{"formula": "ZrTiN", "sg": "Pmn21", "xc": "DFT-LDA", "electronic density of states near the Fermi level (within about 0.2 eV) [states/eV per atom]": 0.508, "G_VRH [GPa]": 109.0, "VRH Young's modulus [GPa]": 278.9}
{"formula": "Bi2Sb2SeTe5", "case": "sheet", "xc": "r²SCAN", "EA [eV]": 4.48}
{"formula": "CaMo₂O₈Pb", "sg": "I4̄", "case": "neutral Va_O (site 2 of 2), supercell size: 24 atoms, reference: pure elements", "xc": "GGA-PBEsol", "energy of formation [eV]": 4.94}
{"formula": "S₆Se₄W₅", "sg": "Cm", "case": "neutral Se_S (site 4 of 6), supercell size: 30 atoms, reference: pure elements", "xc": "PET-OMat-S+D3(BJ) (machine-learned potential)", "energy of formation [eV]": 0.61}
{"formula": "CaZn2Ge2", "sg": "P4/nmm", "case": "(100) surface, 4.2 Å film", "xc": "PBE+D3(BJ)", "electronic density of states near the Fermi level (within about 0.2 eV) [states/eV per atom]": 0.384}
{"formula": "Hg2SSe", "sg": "P3m1", "case": "(11-20) surface, 6.4 Å film", "xc": "GGA-PBE", "remark": "doubtful: it includes the strain energy of another functional's geometry", "surface energy per unit area [J m⁻²]": 0.13}
{"formula": "As₂Ga₃Sb (100)", "sg": "Imm2", "case": "film thickness 4.1 Å", "xc": "PBE0@PBE", "EA [eV]": 3.08}
{"formula": "InGaAl2Sb4", "sg": "Cm", "xc": "r²SCAN", "unit cell dimension a [Å]": 14.66, "lattice parameter b [Å]": 4.427, "lattice parameter c [Å]": 7.676, "density [g cm⁻³]": 4.909, "mean nearest-neighbour (NN) spacing [Å]": 2.682, "interaxial angle β in the conventional cell [°]": 99.98}
{"formula": "Au₄In₂Rb", "sg": "I4/mcm", "case": "Sr_Rb, 1/4 substitution", "xc": "PET-OMAD-S (machine-learned potential)", "substitution energy E_sub [eV]": -1.26}
{"formula": "Cu₅NiSn₂", "sg": "Pmm2", "case": "neutral Va_Cu (site 2 of 3), supercell size: 32 atoms, reference: pure elements", "xc": "PET-OMat-S (machine-learned potential)", "energy of formation [eV]": 0.43}
{"formula": "O₂Sn", "sg": "Cmmm", "case": "P_O (site 2 of 2), 6.25% P doping, -2.4% biaxial strain in the (110) plane", "experimental value": "undoped O2Sn (rutile, P42/mnm): band gap = 3.8 eV (powder, UV-vis-NIR diffuse reflectance)", "xc": "HSE06@PBE", "calculated largest gap near EF [eV]": 1.259, "calculated occupied-unoccupied gap [eV]": 1.259, "total magnetic moment per cell [μ_B]": 1, "largest local magnetic moment (spin contribution) [μ_B]": 0.329}
{"formula": "AlCu₂InO₄", "sg": "P3̄m1", "xc": "PET-MAD-S 1.6 (machine-learned potential)", "atomic volume [Å3/atom]": 11.7}